formula & space group & system & functional & remark & volume [Å3/atom] & measured \\
\hline
cubic BaO$_3$Ti & - & external pressure of 12 GPa & LDA & - & 11.6 & BaO3Ti (Pm-3m) at ambient pressure: volume 12.87 Å³/atom (diffraction) \\
CsBiF4 & C2 & - & HSE06 & doubtful: it relaxed to a cell whose proportions differ from the given one's by over 8% & 21.9 & - \\
As$_5$BGa$_2$In$_2$ & Imm2 & Imm2 ordering, 60% unlike pairs & r2SCAN & - & 22.9 & - \\
GaGeSiY & P4/mmm & - & r2SCAN+SOC & - & 19.0 & - \\
NbTa$_2$W$_5$ & Fmm2 & - & r2SCAN & - & 16.5 & - \\
C16H10ZnN4O2 & P-1 & -1.2% uniaxial strain along [100] & HSE06+D3 & - & 10.0 & - \\
BeCd$_2$SeTe$_2$ & Cm & - & PBEsol & - & 28.0 & - \\
BiSc$_2$Se & R3m & - & PBEsol & - & 22.8 & - \\
CaNi$_5$Se$_6$ & C2/m & - & PET-OMat-S (machine-learned potential) & - & 17.5 & - \\
3R-MoSe2 & R3m & +1% uniaxial strain along [0001] & HSE06+D3 & - & 20.3 & - \\
F$_6$GaK$_2$Li & Fm-3m & external pressure of 5 GPa & PET-OMAD-S+D3(BJ) (machine-learned potential) & - & 11.3 & - \\
N$_6$Zn & C2 & external pressure of 6 GPa & PET-MAD-S 1.6 (machine-learned potential) & - & 11.2 & - \\
epsilon-CW$_2$ & - & -0.8% [0001] uniaxial strain & PBEsol & - & 12.3 & - \\
C$_{20}$H$_{46}$N$_2$O$_2$Zn$_2$ & P-1 & - & SevenNet-l3i5+D3(BJ) (machine-learned potential) & - & 8.0 & volume 8.55 Å³/atom (100 K, diffraction) \\
SrTi3O7 & P21/m & - & r2SCAN & - & 12.2 & - \\
spinel CuRh$_2$S$_4$ & Fd-3m & - & MACE-MPA-0 (machine-learned potential) & - & 17.3 & volume 16.76 Å³/atom (diffraction) \\